First-principles data

PBEsol run on InAl3P3Sb (space group Pmm2) finished: computed minimum vertical band gap = 0.875 eV
AM05 run on LiCo2Si (space group Fm-3m), on the lattice of MnCo2Si finished: mean density of states in a window of roughly ±0.2 eV centred on E_F = 0.703 states/eV per atom, Fermi velocity averaged over the Fermi surface = 3.328 10⁵ m/s, highest spin magnetic moment among all atomic sites = 0.000 μ_B
AFQMC run on CaZnSi2N4 (space group I-4) finished: E_coh = 5.121 eV/atom
PBEsol run on Ca4Sn2TeSe5 (space group C2/m) (remark: doubtful: it relaxed to a cell whose proportions differ from the given one's by over 8%) finished: speed of sound (longitudinal, polycrystalline) = 4.348 km s⁻¹, polycrystalline shear wave velocity = 2.498 km s⁻¹, Θ_D (elastic) = 275.6 K
LAK run on CsLi2SeCl (space group I4mm) finished: formation enthalpy = -1.73 eV/atom
MN15 run on BeO (space group P42/mnm), +1% uniaxial strain along [110] finished: computed electronic band gap = 10.63 eV; vs measured: unstrained BeO (wurtzite, P63mc): band gap 10.63 eV (77 K, direct)
r2SCAN run on Cu2TlAlSe4 (space group I-4) finished: formation enthalpy = -0.52 eV/atom
HSE06 run on Nb2V4N3 (space group C2) finished: speed of sound (longitudinal, polycrystalline) = 8.216 km s⁻¹, polycrystalline shear wave velocity = 4.437 km s⁻¹, Θ_D (elastic) = 659.3 K
r2SCAN run on cubic Cs2HfBr6 (remark: without LO-TO splitting) finished: top zone-centre optical mode = 200 cm-1
PBEsol run on Sn2PbSSeTe (space group I4mm) finished: V/N = 27.7 Å^3/atom
HSE03 run on Pd5Pb7 (space group I4mm), on the lattice of Pd5Sn7 finished: mean density of states in a window of roughly ±0.4 eV centred on E_F = 0.365 states/eV per atom
PBEsol run on Ca4Cu4As2BiSb (space group Imm2) finished: compression modulus = 61 GPa
PBEsol run on La3Zn2Si (space group Cmmm), cell parameters taken from La3Zn2Ga finished: mean density of states in a window of roughly ±0.2 eV centred on E_F = 0.811 states/eV per atom, direction-averaged Drude plasma frequency = 2.933 eV, direction-averaged ρλ = 20.25 10⁻¹⁶ Ω m²
GW (G0W0 from PBE) run on HfSeTe (space group P-3m1) finished: mean density of states in a window of roughly ±0.2 eV centred on E_F = 0.169 states/eV per atom
r2SCAN run on α-GeSe, under biaxial strain of -1.5% in the (001) plane, other dimensions fixed finished: computed minimum vertical band gap = 0.929 eV; vs measured: unstrained GeSe (Pnma): smallest direct gap 1.15 eV (single crystal, room-temperature absorption)
r²SCAN+D3(BJ) run on Au2Al2Se3Te (space group C2), pressurized to 6 GPa (remark: without LO-TO splitting) finished: top zone-centre optical mode = 397 cm-1
PBEsol run on NbTa4Mo (space group P3m1) finished: ρ(300 K) = 17.1 μΩ cm
HSE06 run on CuGa2AsS2 (space group I-4m2), uniaxial strain ∥ [100]: -2% finished: computed electronic band gap = 1.14 eV
r2SCAN run on In2B5N4As3 (space group Cm) (remark: without LO-TO splitting) finished: top zone-centre optical mode = 1202 cm-1
PET-MAD-S 1.6 (machine-learned potential) run on Li2LaScTe4 (space group P2/m) finished: lowest optical phonon frequency at Γ (imaginary shown as negative) = 48.55 cm-1
HSE06 run on D022 VPt3 (space group I4/mmm), +3% biaxial strain in the (100) plane finished: mean density of states in a window of roughly ±0.2 eV centred on E_F = 0.466 states/eV per atom, spin polarisation near the Fermi level = 40.22 %, highest spin magnetic moment among all atomic sites = 1.569 μ_B, strain energy = 40.70 meV/atom, average in-plane stress (tensile positive) = 6.763 GPa; vs measured: unstrained VPt3 (phase not stated): ordered moment 1 μB (for V, 1.7 K, atomically ordered)
PBEsol run on Ru4RhAg (space group P-6m2) finished: ρ(300 K) = 12.7 μΩ cm
r²SCAN+rVV10 run on C2Si3 (space group Cm) finished: formation enthalpy = 0.52 eV/atom
rSCAN run on In3Al2NAs4 (space group R3m) finished: computed electronic band gap = 0.00 eV
r2SCAN run on zinc-blende MnN finished: a-axis lattice constant = 4.231 Å, mass density = 6.045 g/cc, average nearest-neighbor distance = 1.832 Å
PBEsol run on YNi3Ag2 (space group P6/mmm) (remark: without LO-TO splitting) finished: top zone-centre optical mode = 281 cm-1
r2SCAN run on Al2PSb (space group P3m1), -3% uniaxial strain along [11-20] finished: V/N = 24.3 Å^3/atom
r²SCAN0 run on GaAs (space group P42/mnm), under biaxial strain of +3.6% in the (001) plane, other dimensions fixed finished: computed electronic band gap = 1.59 eV; vs measured: unstrained GaAs (F-43m): band gap 1.43 eV (bulk)
optB88-vdW run on ordered Cd0.5Mg0.5S (space group Pmn21), uniaxial strain ∥ [001]: +2.4% finished: strain energy = 1.172 meV/atom, uniaxial stress σ (positive in tension) = 0.715 GPa
r2SCAN run on Mg4Bi (space group P-3m1) finished: formation enthalpy = 0.03 eV/atom
r²SCAN+SOC run on HfZrW2Ge2 (space group I4mm) finished: V/N = 17.6 Å^3/atom
PET-MAD-S 1.6+D3(BJ) (machine-learned potential) run on MgHgS2 (space group R-3m) finished: V/N = 23.6 Å^3/atom